Calculated properties

According to r²SCAN, NiCo2Ga3 (P4/mmm) has a heat of formation of -0.23 eV/atom.
According to r²SCAN, orthorhombic HgSiS (Pmn21, #31) has a volume of 23.5 Å³ per atom.
According to DD-RSH-CAM, scheelite-type CaMoO4 (I41/a, #88) (biaxial ε_∥ = +2%, (110) plane) has a calculated minimum direct band gap of 6.471 eV. In experiments on unstrained CaMoO4 (I41/a), the band gap is 3.87 eV (powder, optical band gap).
At the rMS-RPBEl level, Co2FeAl (Fm-3m) (-3% biaxial strain in the (001) plane, other dimensions held) shows a calculated energy band gap of 0.00 eV.
At the r2SCAN+SOC level, monoclinic La6As2SbBi3 (C2/m, #12) (at 6 gigapascals) shows a density of electronic states g(E) within roughly 0.4 eV on either side of the Fermi level of 0.188 states/eV per atom.
At the GGA-PBEsol level, Ga2BP3 (P3m1) (-1.5% biaxial strain in the (0001) plane) shows a strain energy of 5.480 meV per atom and a half-trace of the in-plane stress tensor (compression negative) of -3.446 GPa.
At the mTASK level, monoclinic Cs2H2S (C2/c, #15) shows an electron effective mass of 0.92 m₀.
At the r²SCAN level, tetragonal ordered Hf0.5Zr0.5Mo (P4/mmm, #123) shows a calculated energy band gap of 0.00 eV.
At the LDA level, tetragonal CaPd2Sn (P4/mmm, #123) shows a heat of formation of -0.69 eV/atom.
According to r²SCAN, orthorhombic ordered Na0.8Cs0.2I (Immm, #71) has a hole effective mass (harmonic mean over directions) of 1.186 m₀.
According to LDA, rhombohedral RbCoF6 (R-3m, #166) has a net magnetic moment μ of 0.25 μB per atom.
According to rigid-ion Morse (force field), ilmenite-type ZnTiO3 (R-3, #148) (biaxial ε_∥ = +2.4%, (0001) plane) has a volume of 10.7 Å³ per atom.
According to r²SCAN, tetragonal PdNi2Al (P4/mmm, #123) (at 5 gigapascals) has a lattice constant a of 3.592 angstrom, a length of lattice vector c of 3.692 angstrom, a density of 8.742 g cm⁻³, a mean nearest-neighbour distance of 2.540 angstrom, a shortest Pd nearest-neighbour distance of 2.540 angstrom and a maximum first-shell Pd–neighbour separation r_max of 2.576 angstrom.
At the r²SCAN level, rhombohedral MnAlH6 (R-3, #148) (remark: doubtful: it relaxed to a cell whose proportions differ from the given one's by over 8%) shows a density of electronic states g(E) within roughly 0.2 eV on either side of the Fermi level of 0.080 states/eV per atom, a spin polarization P close to the Fermi level of 100 %, a G_H of 28.22 GPa, an E_Hill of 58.38 GPa, an elastic stiffness c11 of 51.35 GPa and an elastic stiffness c12 of -15.37 GPa.
At the HSE level, hexagonal SnTe2 (P63/mmc, #194) (lattice fixed to that of TiTe2) shows a calculated energy band gap of 0.00 eV.
At the GGA-PBEsol level, orthorhombic TiMoNi (Fmmm, #69) (remark: without LO-TO splitting) shows a highest phonon wavenumber at q = 0 (without LO–TO splitting) of 357 cm-1.
According to GGA-PBEsol, TaRh2 (Cmcm) has a volume of 14.8 Å³ per atom.
At the r²SCAN level, monoclinic Cs3KAuI2Cl (Pm, #6) shows an electron effective mass of 0.69 m₀.
According to r²SCAN, cubic InTaF6 (Fm-3m, #225) has a volume of 25.7 Å³ per atom.
At the HSE level, tetragonal Ca3Sc2Os (P4/mmm, #123) shows a minimum optical phonon frequency ω_min at the Γ point (imaginary modes negative) of 48.87 cm-1.
At the HISS level, rhombohedral NiAuAg2 (R3m, #160) shows a density of electronic states g(E) within roughly 0.2 eV on either side of the Fermi level of 0.262 states/eV per atom, a spin polarization P close to the Fermi level of -14.57 % and a max. atomic spin moment m_s of 1.262 μ_B.
According to GGA-PBEsol, cubic Li2CuAs (F-43m, #216) has a minimum optical phonon frequency ω_min at the Γ point (imaginary modes negative) of 143.4 cm-1.
At the TASK level, monoclinic CaTl2Br4 (C2/m, #12) shows a hole effective mass (harmonic mean over directions) of 1.179 m₀.
At the r²SCAN level, Ta4GeSn3 (Cmmm) shows a density of 12.57 g cm⁻³, a mean nearest-neighbour distance of 2.812 angstrom, a lattice constant a of 7.502 angstrom, a unit cell dimension b of 8.498 angstrom, a length of lattice vector c of 4.778 angstrom and a ⟨d_NN⟩ (Ta site, 4-fold coordination) of 2.818 angstrom.